{"compound": "Al₅Sb₃Se₃", "space_group": "Pmm2", "system": "Ga_Al center (next to 3 Sb and 1 Se), 1 of 20 replaced", "method": "HISS", "theoretical largest gap near E_F [eV]": 1.745, "theoretical HOMO-LUMO gap [eV]": 1.745}
{"compound": "SiO₂", "space_group": "P6₃22", "method": "DD-RSH-CAM", "theoretical largest gap near E_F [eV]": 10.95, "theoretical HOMO-LUMO gap [eV]": 10.95, "measured": "SiO2 (phase not stated): band gap 8.6 eV (bulk)"}
{"compound": "chalcopyrite MgSiAs₂", "space_group": "I-42d", "system": "Y_Mg center, 1 of 16 replaced", "method": "HSE", "remark": "doubtful: the k-mesh, or the interpolation on it, may be too coarse", "theoretical largest gap near E_F [eV]": 1.583, "measured": "undoped MgSiAs2 (I-42d): band gap 1.83 eV"}
{"compound": "CaInCl₃", "space_group": "Cmcm", "system": "Hg_In center, 1 of 6 replaced", "method": "DD-RSH-CAM", "theoretical largest gap near E_F [eV]": 2.574, "theoretical HOMO-LUMO gap [eV]": 2.448, "M_tot per cell [Bohr magnetons]": 1, "maximum local spin moment [Bohr magnetons]": 0.507}
{"compound": "In2Ga2PAs3", "space_group": "P-4m2", "system": "Be substituting for Ga, 1 in 8", "method": "EV93", "theoretical largest gap near E_F [eV]": 0.824, "theoretical HOMO-LUMO gap [eV]": 0.000}
{"compound": "SrSi₇P₁₀", "space_group": "P1", "system": "Ge_P center (site 3 of 10), 1 of 20 replaced", "method": "HSE", "theoretical largest gap near E_F [eV]": 0.735, "theoretical HOMO-LUMO gap [eV]": 0.735, "M_tot per cell [Bohr magnetons]": 1, "maximum local spin moment [Bohr magnetons]": 0.251}
{"compound": "FeSO₄", "space_group": "Pnma", "system": "Al_Fe center, 1 of 8 replaced", "method": "r2SCAN+rVV10", "theoretical largest gap near E_F [eV]": 0.984, "theoretical HOMO-LUMO gap [eV]": 0.000}
{"compound": "MgZn₂SeTe₂", "space_group": "P3m1", "system": "neutral Hᵢ center, 24 atoms/cell", "method": "r²SCAN", "remark": "doubtful: the moment doesn't fit the electron count, so bands are partly filled on this k-mesh", "theoretical largest gap near E_F [eV]": 1.326, "theoretical HOMO-LUMO gap [eV]": 0.000}
{"compound": "CdAs2", "space_group": "I4122", "system": "Ag substituting for As, 1 in 16", "method": "r2SCAN+D3(BJ)", "theoretical largest gap near E_F [eV]": 0.527, "theoretical HOMO-LUMO gap [eV]": 0.527, "measured": "undoped CdAs2 (I4122): band gap 1.0 eV (approximate value, crystalline)"}
{"compound": "KTlCl2", "space_group": "R3m", "method": "MGGAC", "theoretical largest gap near E_F [eV]": 4.210, "theoretical HOMO-LUMO gap [eV]": 4.210}
{"compound": "Ag2CdSiS4", "space_group": "Pmn21", "method": "HSE", "theoretical largest gap near E_F [eV]": 2.236, "theoretical HOMO-LUMO gap [eV]": 2.236, "measured": "band gap 2.56 eV (powder, diffuse reflectance)"}
{"compound": "VPt₃S₂Se₆", "system": "Rh_Pt center (site 3 of 3) in a sheet, Rh doping level: 16.7%", "method": "HISS", "theoretical largest gap near E_F [eV]": 0.645, "theoretical HOMO-LUMO gap [eV]": 0.645, "M_tot per cell [Bohr magnetons]": 1, "maximum local spin moment [Bohr magnetons]": 1.274}
{"compound": "Ga4AlBP6", "space_group": "P3m1", "system": "neutral Al-on-B antisite, 48-atom cell", "method": "HSE", "theoretical largest gap near E_F [eV]": 1.371, "theoretical HOMO-LUMO gap [eV]": 1.371}
{"compound": "wolframite-type zinc tungsten oxide", "system": "boron substitutional on zinc, on 1 of 4 sublattice sites", "method": "HSE", "theoretical largest gap near E_F [eV]": 2.310, "theoretical HOMO-LUMO gap [eV]": 2.310, "M_tot per cell [Bohr magnetons]": 1, "maximum local spin moment [Bohr magnetons]": 0.454}
{"compound": "Al₄CO₄", "space_group": "Cmc2₁", "system": "S_C center, 1 of 4 replaced", "method": "HSE", "theoretical largest gap near E_F [eV]": 2.828, "theoretical HOMO-LUMO gap [eV]": 1.678}
{"compound": "InGaS₃", "space_group": "P6₁", "system": "Cl_S center (site 2 of 3), 1 of 18 replaced", "method": "HSE", "theoretical largest gap near E_F [eV]": 1.764, "theoretical HOMO-LUMO gap [eV]": 0.533, "M_tot per cell [Bohr magnetons]": 1, "maximum local spin moment [Bohr magnetons]": 0.295, "measured": "undoped InGaS3 (P61): band gap 2.73 eV (imaging spectroscopic ellipsometry)"}